| crystal | symmetry | system | theory | remark | result | observed |
|---|---|---|---|---|---|---|
| NaCuSe | P4/nmm | uniaxial [110] strain of +2.4% | RPBE | - | V/N 21 Å^3/atom | unstrained NaCuSe (P4/nmm): volume 19.11 Å³/atom (diffraction) |
| Au₄NBr | I-4m2 | lattice fixed to that of Au₄NCl | WC | - | DOS near EF (about ±0.2 eV) 0.184 states/eV per atom | - |
| LiNaO | P4/nmm | (001)-plane biaxial strain: -0.8% | WC | - | computed lowest direct band-gap energy E_dir 3.270 eV | - |
| Hf₂SnSiO₈ | Cmm2 | - | PBE | - | computed lowest direct band-gap energy E_dir 2.728 eV | - |
| monoclinic GaAlO₃ | C2/m | (001)-plane biaxial strain: -3% | PBEsol | - | a-axis length 11.74 Å; lattice constant b 2.910 Å; lattice parameter c 5.842 Å; crystal density 4.954 g/cc; average nearest-neighbor distance 1.797 Å; shortest bond length from O to its first coordination sphere 1.752 Å | - |
| anduoite (RuAs₂) | - | (001)-plane biaxial strain: +2.4% | PBEsol | - | total energy per atom referenced to zero strain 23.76 meV atom⁻¹; mean in-plane stress σ∥ (positive = tensile) 9.345 GPa | - |
| WRuSi | P-62m | - | PET-OMat-S (machine-learned potential) | - | Voigt–Reuss–Hill shear modulus 114.4 GPa; polycrystalline Young's modulus (Hill) 299.0 GPa; elastic tensor component C11 439.6 GPa; elastic tensor component C12 174.5 GPa; elastic tensor component C13 181.3 GPa; elastic tensor component C33 371.5 GPa | - |
| HfSSe | C2/m | under +2.25% shear between [010] and [001] | optB88-vdW | - | wavenumber of the lowest-lying optical phonon at the Brillouin zone centre (negative if imaginary) 51.21 cm⁻¹ | - |
| CoFe2Ni | P4mm | - | LDA | doubtful: it includes the strain energy of another functional's geometry | formation energy from the elements 0.1 eV atom⁻¹ | - |
| SiTe₂ | Ibam | - | PET-MAD-S 1.6+D3(BJ) (machine-learned potential) | without LO-TO splitting | top zone-centre optical mode 416 cm⁻¹ | - |
| Cu2InGaO4 | C2/m | - | r2SCAN | - | me* 0.48 m0 | - |
| TaNb₂P₃ | I4/mmm | - | SevenNet-l3i5 (machine-learned potential) | doubtful: it relaxed to a cell whose proportions differ from the given one's by over 8% | elastic tensor component C44 27.87 GPa; VRH Poisson's ratio 0.355; polycrystalline longitudinal sound velocity 5.113 km s⁻¹; shear sound speed (polycrystalline) 2.425 km s⁻¹; Debye temperature from elastic constants 317.4 K | - |
| ScGaO₃ | P6₃/mmc | +2% [0001] uniaxial strain, lateral dimensions fixed | PBEsol | - | average nearest-neighbor distance 1.984 Å; shortest bond length from Sc to its first coordination sphere 2.149 Å; longest Sc bond length in the first coordination shell 2.149 Å | - |
| TlAlF₄ | P4/mmm | - | HSE06@PBE | - | computed lowest direct band-gap energy E_dir 5.475 eV | - |
| MnCoP | Pnma | biaxially strained by -2.25% in the (001) plane, cell otherwise fixed | PBE | - | net magnetic moment μ 1.0 μ_B/atom | unstrained MnCoP (Pnma): saturation moment per atom 1 μB (approximate) |
| Mn₃PtCu₂Sb₃ | P3m1 | - | r2SCAN | - | DOS near EF (about ±0.2 eV) 0.271 states/eV per atom; spin polarisation near the Fermi level 14.32 %; largest atomic spin magnetic moment 4.158 μB | - |